{"compound": "In2Li2GeSe6", "space_group": "No. 9", "method": "SCAN", "enthalpy of formation [eV/atom]": -0.80}
{"compound": "alpha-ZrSi", "space_group": "Pnma", "method": "r²SCAN+rVV10", "enthalpy of formation [eV/atom]": -1.00, "experiment": "formation enthalpy = -37 kcal/mol, or -0.802 eV/atom (FeB type, 298 K)"}
{"compound": "CrB", "space_group": "Cmcm", "method": "rev-vdW-DF2", "enthalpy of formation [eV/atom]": -0.52, "experiment": "formation enthalpy = -75.3 kJ/mol (298.15 K)"}
{"compound": "antifluorite diberyllium carbide", "method": "r²SCAN+D4", "enthalpy of formation [eV/atom]": -0.30, "experiment": "formation enthalpy = -28 kcal/mol (298 K)"}
{"compound": "thallium vanadium sulfide", "space_group": "No. 217", "method": "vdW-DF3-opt2", "enthalpy of formation [eV/atom]": -0.65}
{"compound": "tantalum nickel sulfide", "space_group": "No. 63", "method": "r²SCAN+D4", "enthalpy of formation [eV/atom]": -1.07}
{"compound": "AlB2-type tantalum diboride", "method": "BEEF-vdW, with its ensemble's spread", "enthalpy of formation [eV/atom]": -0.65, "experiment": "formation enthalpy = -209.2 kJ/mol (hexagonal, 298 K)"}
{"compound": "AgVO8I2", "space_group": "No. 56", "method": "PBE+D3", "enthalpy of formation [eV/atom]": -0.86}
{"compound": "AgTe", "space_group": "Pnma", "method": "HSE06, corrected for spin-orbit coupling", "enthalpy of formation [eV/atom]": -0.12}
{"compound": "silver gallium ditelluride", "space_group": "No. 122", "method": "r²SCAN", "enthalpy of formation [eV/atom]": -0.34, "experiment": "formation enthalpy = -140.2 kJ/mol"}
{"compound": "Ni2ZrAl", "space_group": "Fm-3m", "method": "RPBE", "enthalpy of formation [eV/atom]": -0.60}
{"compound": "fluorite-type SrCl2", "space_group": "Fm-3m", "method": "r²SCAN", "enthalpy of formation [eV/atom]": -2.86, "experiment": "formation enthalpy = -828.4 kJ/mol (298 K)"}
{"compound": "dithallium tritelluride", "space_group": "No. 9", "method": "MS2", "enthalpy of formation [eV/atom]": -0.14, "experiment": "Tl2Te3 (C2/c): formation enthalpy = -90.2 kJ/mol (at 298 K, by electromotive force measurements)"}
{"compound": "perovskite calcium metastannate", "method": "rev-vdW-DF2", "enthalpy of formation [eV/atom]": -2.43}
{"compound": "modified-fluorite ruthenia", "method": "revTPSS", "enthalpy of formation [eV/atom]": -0.94, "experiment": "RuO2 (P42/mnm): formation enthalpy = -72.8 kcal/mol, or -1.05 eV/atom (298 K)"}
{"compound": "yttrium trichloride", "space_group": "No. 12", "method": "r²SCAN+rVV10", "enthalpy of formation [eV/atom]": -2.68, "experiment": "formation enthalpy = -239.16 kcal/mol, or -2.5927 eV/atom (298 K, solution calorimetry)"}
{"compound": "1T-chromium ditelluride", "method": "GGA-PBE", "enthalpy of formation [eV/atom]": -0.19}
{"compound": "Ni3Si", "space_group": "Pm-3m", "method": "GGA-PBE", "enthalpy of formation [eV/atom]": -0.46, "experiment": "formation enthalpy = -149 kJ/mol (298 K)"}
{"compound": "GaInO3 II", "method": "rev-vdW-DF2", "enthalpy of formation [eV/atom]": -1.84}
{"compound": "zirconium(III) chloride", "space_group": "No. 193", "method": "GGA-PBEsol", "enthalpy of formation [eV/atom]": -1.84, "experiment": "ZrCl3 (phase not stated): formation enthalpy = -179 kcal/mol, or -1.94 eV/atom (single crystal, 298.15 K)"}
{"compound": "Mn2Ta", "space_group": "No. 194", "method": "r²SCAN", "enthalpy of formation [eV/atom]": -0.09, "experiment": "formation enthalpy = -43.51 kJ/mol (C14 Laves, MgZn2-type, high-temperature direct synthesis calorimetry)"}
{"compound": "AuEuSb", "space_group": "No. 194", "method": "r²SCAN+rVV10, corrected for spin-orbit coupling", "enthalpy of formation [eV/atom]": -0.99}
{"compound": "trigonal trimagnesium diantimonide", "method": "optB88-vdW", "enthalpy of formation [eV/atom]": -0.44, "experiment": "formation enthalpy = -300.1 kJ/mol"}
{"compound": "perovskite samarium scandium oxide", "method": "DFT-LDA", "enthalpy of formation [eV/atom]": -3.87}